First-principles data

Within r2SCAN meta-GGA, Co<sub>4</sub>N [Pm-3m, #221] is found to have a magnetization M of 1.4 Bohr magnetons per atom.
Within HSE06 hybrid DFT, HgSeTeZn [P3m1, #156] (using the CdZnSeTe cell parameters) is found to have a theoretical electronic band gap of 0.6 eV.
Within r2SCAN+D3(BJ), MoTe<sub>4</sub>W [P2<sub>1</sub>/m, #11] is found to have a cell volume per atom of 26 Å3/atom.
Within DFT (PBEsol), InN<sub>4</sub>ScY<sub>2</sub> [I-4m2, #119] is found to have a m<sub>e</sub>* of 0.29 m0.
cinnabar-type CdTe (using the HgTe cell parameters) was studied in DFT (PBEsol) (remark: without LO-TO splitting), where its highest-frequency Γ mode without LO–TO splitting equals 177 cm-1. When unstrained CdTe (F-43m) is measured, the highest zone-centre phonon is 141 cm⁻¹ (Raman scattering).
tetragonal O<sub>3</sub>PbTi [P4mm, #99] (-0.75% uniaxial strain parallel to [110]) was studied in GW (G0W0@LDA), where its theoretical minimum vertical band gap equals 4.324 eV.
Within WC, Pb<sub>2</sub>S<sub>2</sub>SeSn [P3m1, #156] (remark: doubtful: the gap is so narrow that the bands may be crossed or inverted) is found to have a theoretical minimum vertical band gap of 0.092 eV.
MgO<sub>2</sub>Zn [P3m1, #156] (-3% biaxial strain parallel to (10-10), zero out-of-plane strain) was studied in r2SCAN meta-GGA, where its ε<sub>s</sub> equals 13.
Within DFT (PBEsol), Pb3ZrTi2O9 [Cmmm] (at 7.5 GPa) is found to have a theoretical electronic band gap of 2.0 eV.
FeSi-type RuSi [P2<sub>1</sub>3, #198] (under an applied pressure of 3 GPa) was studied in DFT (PBE) (remark: without LO-TO splitting), where its highest-frequency Γ mode without LO–TO splitting equals 440 cm-1.
Pb<sub>2</sub>Se<sub>3</sub>Zn [I4/mmm, #139] was studied in MACE-MPA-0 (machine-learned potential), where its single-crystal elastic constant C11 equals 52.14 GPa, its single-crystal elastic constant C12 equals 24.46 GPa, its single-crystal elastic constant C13 equals 0.96 GPa, its single-crystal elastic constant C33 equals 23.02 GPa and its single-crystal elastic constant C44 equals -0.65 GPa.
Within DFT-LDA, sylvite (ClK) is found to have a cell volume per atom of 28 Å3/atom. Experiment gives it a volume of 31.15 Å³/atom (diffraction).
CdS<sub>2</sub>Zn [P3m1, #156] (+1.2% equibiaxial strain in (10-10)) was studied in Stillinger-Weber (force field), where its E<sub>strained</sub> − E<sub>unstrained</sub> equals 2.799 meV per atom and its mean biaxial stress (tension positive) equals 1.636 GPa.
KO<sub>6</sub>ScZr<sub>2</sub> [Amm2, #38] was studied in DFT (PBEsol), where its cell volume per atom equals 14 Å3/atom.
Within r2SCAN+D3(BJ), monoclinic MoTe<sub>2</sub> (+1% uniaxial strain parallel to [010]) is found to have a maximum distance from Te to its first-shell neighbors of 2.820 Å and an avg. transverse strain ε<sub>T</sub> of -0.494 %.
Within r2SCAN meta-GGA, HfO<sub>6</sub>Sr<sub>2</sub>Ti [Pmm2, #25] (+1.5% equibiaxial strain in (010)) is found to have an E<sub>strained</sub> − E<sub>unstrained</sub> of 5.331 meV per atom and a mean biaxial stress (tension positive) of 4.440 GPa.
Ge5SiN8 [R-3m] (-1.6% biaxial strain in the (0001) plane) was studied in DFT (PBEsol), where its unit-cell parameter a equals 5.674 Å, its lattice constant c equals 14.17 Å, its density equals 6.345 g/cm^3, its mean NN distance equals 1.890 Å, its minimum first-shell distance around Ge equals 1.871 Å and its maximum distance from Ge to its first-shell neighbors equals 1.978 Å.
SSe<sub>3</sub>TeZn<sub>5</sub> [Imm2, #44] (+1.5% equibiaxial strain in (001)) was studied in DFT-LDA, where its m<sub>e</sub>* equals 0.10 m0.
YScSi2O7 [C2/c] (C2 order with 33% unlike pairs) was studied in DFT (PBEsol), where its energy relative to the C2 ordering with 100% unlike pairs equals 18.51 meV per atom.
Within PET-MAD-S 1.6 (machine-learned potential), rock-salt VC [Fm-3m] (+1.6% biaxial strain in the (001) plane, other dimensions held) is found to have a softest optical mode frequency at q = 0 (negative if unstable) of 451.6 cm-1.
Within DFT (PBE), GeTi [F-43m, #216] is found to have a cell volume per atom of 25 Å3/atom.
NbO<sub>8</sub>TaY<sub>2</sub> [C222, #21] (-1.2% uniaxial strain parallel to [001]) was studied in DFT (PBE), where its E<sub>strained</sub> − E<sub>unstrained</sub> equals 0.778 meV per atom and its applied uniaxial stress (σ > 0 for tension) equals -1.327 GPa.
Within MACE-MPA-0 (machine-learned potential), Ga3PAs2 [Cm] (-2% uniaxial strain along [010]) is found to have a softest optical mode frequency at q = 0 (negative if unstable) of 68.33 cm-1.
ZB AsGa (+3% [110] uniaxial strain, lateral dimensions fixed) was studied in bond-order (force field), where its softest optical mode frequency at q = 0 (negative if unstable) equals 294.0 cm-1.